Calculated properties

1. Au1 Nb2 Ta3 in P4/mmm: SevenNet-l3i5 (machine-learned potential) (remark: doubtful: it relaxed to a cell whose proportions differ from the given one's by over 8%) volume per atom 18.3 Å^3/atom
2. Rh in P63/mmc, -1% biaxial strain in the (0001) plane: PET-OMat-S (machine-learned potential) volume per atom 13.9 Å^3/atom; vs experimental value: unstrained Rh (Fm-3m): volume 13.75 Å³/atom (diffraction)